DFT results

crystal, symmetry, system, functional, remark, result, experimental value
AlSb, P63/mmc, -, PET-OMAD-S (machine-learned potential), -, atomic volume 23 Å3/atom, AlSb (F-43m): volume 28.86 Å³/atom (diffraction)
AlF3, Pm-3m, +2% biaxial strain in the (001) plane, HSE06@PBE, -, theoretical band gap E_g 9.7 eV, unstrained AlF3 (R-3c): band gap 11.0 eV (approximate value)
monoclinic ScRh6C2Te2, Pm, -, r2SCAN, -, density of electronic states g(E) within roughly 0.4 eV on either side of the Fermi level 0.500 states/eV per atom, -
tetragonal perovskite monostrontium ruthenate, I4/mcm, +1.5% [100] uniaxial strain, HSE06, -, largest local magnetic moment (spin contribution) 1.139 Bohr magnetons, "SrRuO3 (Pnma): ordered moment 1.4 μB (for Ru, at a low temperature, by neutron diffraction, on a powder)"
TiSiO4, C2, +1% biaxial strain in the (010) plane, optB88-vdW, doubtful, hole effective mass (harmonic mean over directions) 2.027 m0, -
VMoN2, P-6m2, -1.5% biaxial strain in the (0001) plane, PET-OMAD-S (machine-learned potential), -, strain energy 8.450 meV atom⁻¹; mean in-plane normal stress in the tension-positive convention -10.23 GPa, -
cubic TiTaRuCu, F-43m, at 2 GPa, PBE, -, a 6.223 Å; theoretical density 10.84 g/cm^3; average nearest-neighbor distance ⟨d_NN⟩ 2.695 Å; minimum first-shell coordination distance d_min of Cu 2.695 Å; longest Cu–X distance (X = first-shell neighbor) 2.695 Å; change in cell volume -1.012 %, -
BaB2SnO6, R-3, -, LDA, doubtful: it includes the strain energy of another functional's geometry, heat of formation -2.7 eV atom⁻¹, -
orthorhombic zirconium monosilicide (ZrSi), Cmmm, -, PBE, -, density of electronic states g(E) within roughly 0.2 eV on either side of the Fermi level 0.475 states/eV per atom; average band velocity magnitude at E_F 4.308 10⁵ m/s, -
rhombohedral In2CS, R3m, (0001)-plane biaxial strain: +2%, PET-OMat-S (machine-learned potential), -, strain energy 7.863 meV atom⁻¹; mean in-plane normal stress in the tension-positive convention 2.808 GPa, -
ScInN2, P4/mmm, -, PET-OMat-S (machine-learned potential), -, heat of formation -0.8 eV atom⁻¹, -
tetragonal manganese distannide (MnSn2), I4/mcm, (100)-plane biaxial strain: -1.5%, PBEsol, -, magnetization M 0.6 Bohr magnetons per atom, -
GaSc5N6, P-6m2, -, PBEsol, without LO-TO splitting, maximum zone-center phonon frequency (no LO-TO splitting) 683 cm⁻¹, -
tetragonal ordered PbZr0.5Hf0.5O3, P4mm, -, LDA, -, heat of formation -2.9 eV atom⁻¹, -
tetragonal PbSi2N4, I-42d, -, r2SCAN, doubtful, hole effective mass (harmonic mean over directions) 3.248 m0, -
Ti, P6/mmm, -, MEAM (force field), -, G_H 34.86 GPa; aggregate Young's modulus Y (VRH) 94.19 GPa; total energy relative to the hexagonal close-packed (A3) phase 143.6 meV atom⁻¹; ν_H 0.351; polycrystalline longitudinal elastic wave velocity v_l 5.821 km s⁻¹; transverse sound velocity v_t of the polycrystalline aggregate 2.790 km s⁻¹, "shear modulus 60 GPa (polycrystal, resonant ultrasound), Young's modulus 152 GPa (polycrystal, resonant ultrasound); Ti (P63/mmc): Poisson's ratio 0.34 (>99% purity), longitudinal speed of sound 6.004 km/s (polycrystal, 298 K, ultrasonic), transverse speed of sound 3.125 km/s (polycrystal, 295 K)"
orthorhombic ordered InP0.5As0.5, Pmn21, -, SCAN, -, atomic volume 27 Å3/atom, -
Hf2TiO6, Immm, -, mBJ, doubtful, electron effective mass m* 2.16 m0, -
cubic MoOS, F-43m, -, PBEsol, -, min. optical phonon freq. at Γ (imag. as negative) 251.8 cm⁻¹, -
cubic CaCNi3, Pm-3m, -, LDA, -, atomic volume 11 Å3/atom, -
cubic K2TaSbO6, Fm-3m, -, MACE-MPA-0 (machine-learned potential), -, polycrystalline longitudinal elastic wave velocity v_l 7.019 km s⁻¹; transverse sound velocity v_t of the polycrystalline aggregate 4.274 km s⁻¹; elastic-constant Debye temperature T_D 597.2 K, -
hexagonal CrBN2, P-6m2, -, rVV10, -, magnetization M 0.3 Bohr magnetons per atom, -
trigonal MoSiC2, P3m1, (10-10)-plane biaxial strain: +1%, PET-MAD-S 1.6 (machine-learned potential), -, min. optical phonon freq. at Γ (imag. as negative) 163.6 cm⁻¹, -
Ag2ClBr, R-3m, -, GFN1-xTB (tight binding), -, atomic volume 23 Å3/atom, -
HfZr2SiO8, Pmmm, at 7.5 GPa, r2SCAN, -, hole effective mass (harmonic mean over directions) 2.476 m0, -
Mg2CdZnTe4, Pm, Pm order with 46% unlike pairs, PBE, -, atomic volume 34 Å3/atom, -
GeSiO4, C2, at 3 GPa, HSE06@PBE, -, theoretical lowest direct bandgap 6.211 eV, -
hexagonal carbon dioxide (CO2), P6222, -, PET-MAD-S 1.6 (machine-learned potential), -, atomic volume 8 Å3/atom, "CO2 (Pa-3): volume 14.82 Å³/atom (150 K, diffraction)"
cubic cadmium monoxide (CdO), Fm-3m, -, PBEsol, -, atomic volume 13 Å3/atom, volume 12.94 Å³/atom (diffraction)
hexagonal ZrTiInN, P-6m2, -, rSCAN, -, density of electronic states g(E) within roughly 0.2 eV on either side of the Fermi level 0.495 states/eV per atom, -
orthorhombic V12AlSn3, Pmmm, -, SCAN, doubtful, density of electronic states g(E) within roughly 0.4 eV on either side of the Fermi level 1.154 states/eV per atom, -
CaSnO3, Pm-3m, on the lattice of SrSnO3, r2SCAN, -, electron effective mass m* 0.23 m0, -